Computed values

- InGaSSe (space group R3m, #160): PBEsol+D3(BJ) calculated lowest direct band-gap energy E_dir 0.679 eV
- intermetallic Cu₃Zn₂Al₅ (space group Cm, #8), -2.4% uniaxial strain along [001]: PBEsol density of states within about 0.2 eV of the Fermi energy 0.237 states/eV per atom, total energy per atom referenced to zero strain 1.922 meV atom⁻¹, uniaxial stress (tension positive) -2.099 GPa
- GaAlSb2 (space group P3m1): r2SCAN shear modulus (VRH average) 33.06 GPa, polycrystalline Young's modulus (Hill) 82.48 GPa, elastic stiffness c11 103.1 GPa, elastic stiffness c12 34.92 GPa, elastic stiffness c13 23.25 GPa
- η2-AlCu, -1.2% biaxial strain in the (001) plane: LDA maximum distance from Al to its first-shell neighbors 3.061 Å, perpendicular strain ε_⊥ along the (001) normal 1.077 %
- LiNiP2O7 (space group C2): HSEsol magnetic moment 0.09 μB/atom
- Suzuki-type Li₆MgCl₈: PBE volume per atom 18.8 Å3/atom
- BaTiO₃ (barium metatitanate) (space group Amm2, #38), at 9 GPa: PBE lowest zone-centre optic mode frequency (negative when imaginary) -74.98 cm⁻¹, average high-frequency dielectric constant 6.245, direction-averaged n(0) 2.499 [experiment: BaTiO3 (P4mm) at ambient pressure: electronic permittivity = 5.4; BaTiO3 (orthorhombic, Amm2) at ambient pressure: refractive index = 2.395 (at 589 nm, least principal value)]
- tausonite (strontium titanium trioxide), +1.6% biaxial strain in the (001) plane: PBE volume per atom 12.5 Å3/atom [experiment: unstrained SrTiO3 (Pm-3m): volume = 11.91 Å³/atom (diffraction)]
- TiSiC₂ (space group P6₃mc, #186): PBEsol (remark: without LO-TO splitting) highest phonon wavenumber at q = 0 (without LO–TO splitting) 791 cm⁻¹
- HT-clinoenstatite magnesium metasilicate, at 2.5 GPa: PET-OMat-S (machine-learned potential) volume per atom 10.9 Å3/atom [experiment: MgSiO3 (Pbca) at ambient pressure: volume = 10.40 Å³/atom (diffraction)]
- 1T-stannic sulfide, -1% uniaxial strain along [1-100]: PBEsol+D3 volume per atom 21.8 Å3/atom
- Ge₂SSe (space group Pmn2₁, #31): rVV10 volume per atom 23.7 Å3/atom
- LaYGeI2 (space group R3m), +3% biaxial strain in the (0001) plane: HSE06 calculated lowest direct band-gap energy E_dir 1.130 eV
- InAlO3 (space group C2/m), +4.5% uniaxial strain along [001]: PBEsol a-axis lattice constant 12.66 Å, b 3.153 Å, length of lattice vector c 6.191 Å, density 5.240 g/cm³, ⟨d_NN⟩ 1.862 Å, shortest center-to-vertex distance in the Al coordination polyhedron 1.779 Å
- GaVCGe (space group P3m1): PBE density of states within about 0.2 eV of the Fermi energy 0.621 states/eV per atom, avg. Fermi velocity v_F 2.874 10⁵ m/s, spin polarisation in the vicinity of the Fermi level 37.36 %, largest single-site spin moment (m_max) 0.481 μ_B
- Nb6WC2N5 (space group P3m1), +1.5% biaxial strain in the (0001) plane, other dimensions held: MACE-MPA-0 (machine-learned potential) total energy per atom referenced to zero strain 10.69 meV atom⁻¹, average in-plane normal stress (+ tensile, − compressive) 9.941 GPa
- MoAlB MAB phase (space group Cmcm, #63), at 5 GPa: SCAN density of states within about 0.2 eV of the Fermi energy 0.208 states/eV per atom
- NbReS₂Se₂ (space group P6̄m2, #187): PBEsol magnetic moment 0.06 μB/atom
- potassium mercury arsenide KHgAs (space group P6₃/mmc, #194): MACE-MPA-0 (machine-learned potential) volume per atom 31.4 Å3/atom [experiment: volume = 29.24 Å³/atom (diffraction)]
- barium tin titanium oxide Ba₂SnTiO₆ (space group R3̄m, #166), on the lattice of Pb2SnTiO6: HSEsol calculated band gap 4.43 eV
- La7Ir3 (space group P63mc): optB86b-vdW (remark: doubtful: it includes the strain energy of another functional's geometry) formation energy -0.58 eV atom⁻¹
- potassium tantalum niobium oxide K₂TaNbO₆ (space group P4/mmm, #123), +2.4% uniaxial strain along [001]: PET-OMat-S (machine-learned potential) (remark: without LO-TO splitting) highest phonon wavenumber at q = 0 (without LO–TO splitting) 699 cm⁻¹
- AuInCr4Se8 (space group F-43m): revPBE calculated band gap 0.00 eV
- Ta2O5 (space group Cmmm), +1.5% uniaxial strain along [001]: PBE uniaxial stress (tension positive) 9.590 GPa